Computed values

When PdMn₇ in Im3̄m is calculated with HSEsol, the bulk modulus is 85 GPa.
When zinc indate (ZnIn₂O₄) in R3m is calculated with r²SCAN+D4, the volume is 13 Å³ per atom.
We ran GW (G₀W₀@PBEsol) on WC-type tantalum monocarbide and found that its density of states within about 0.2 eV of the Fermi level is 0.827 states/eV per atom and its mean Fermi velocity is 3.637 10⁵ m/s.
As measured, AgGaSe2 (I-42d) has a volume of 24.42 Å³/atom (diffraction). We ran r²SCAN0 on AgGaSe2 in C2 and found that its volume is 25 Å³ per atom.
When Sr₂BaH₃O₃Br₃ in R3 is calculated with TASK, the hole mass (harmonic mean over directions) is 1.432 m_e.
We ran DFT (PBEsol) on Na2HfSeO6 in R-3 and found that its volume is 11 Å³ per atom.
When TiHf₂Mg in P4/mmm is calculated with DFT (PBEsol) (remark: without LO-TO splitting), the highest zone-center phonon frequency is 244 cm⁻¹.
When TeSe₂ in C2 ([010] axis strained uniaxially by +1.6%) is calculated with HSE06+D3, the calculated smallest direct gap is 1.821 eV.
When WMo₃ in Fm3̄m is calculated with hybrid DFT (HSE06), the lowest optical phonon at the zone centre (negative if imaginary) is 172.5 cm⁻¹.
We ran DFT (r2SCAN) on Mg2SeTe in I-42d and found that its volume is 30 Å³ per atom.
We ran DFT (r2SCAN) on In₂ZnTi in P4/mmm and found that its formation energy is -0.2 eV per atom.
We ran DFT (r2SCAN) on NbLaCa₂O₆ in R3 ((0001) in-plane biaxial strain of -2%) and found that its strain normal to the (0001) plane is 2.165 %.
When Ga₂MoVHf₂ in P4̄m2 is calculated with PET-OMat-S (machine-learned potential), the volume is 17 Å³ per atom.
When Pt2Mo-type Ni₂Mo is calculated with PET-OMAD-S (machine-learned potential), the volume is 12 Å³ per atom.
We ran r²SCAN+rVV10 on LaLuO₂ in R3̄m and found that its density of states within about 0.2 eV of the Fermi level is 0.184 states/eV per atom.
When epsilon-Cu3Sn in Pmmn (+4.5% shear strain between [010] and [100]) is calculated with hybrid DFT (HSE06), the density of states within about 0.2 eV of the Fermi level is 0.211 states/eV per atom, the energy relative to the unstrained cell is 4.617 meV/atom and the shear stress is 2.260 GPa.